1. trigonal CaBPO5 (calcium borophosphate) (P3_121, No. 152): r²SCAN ΔEf -2.92 eV/atom
2. tungstenite (tungsten disulfide) (P6_3/mmc, No. 194), sheared by +1.2% between the [11-20] and [1-100] axes: rev-vdW-DF2 mh* (harmonic average over directions) 0.710 m_e [lab value: WS2 (single layer, P63/mmc): hole mass 0.4 m_e (monolayer, film, 110 K, ARPES)]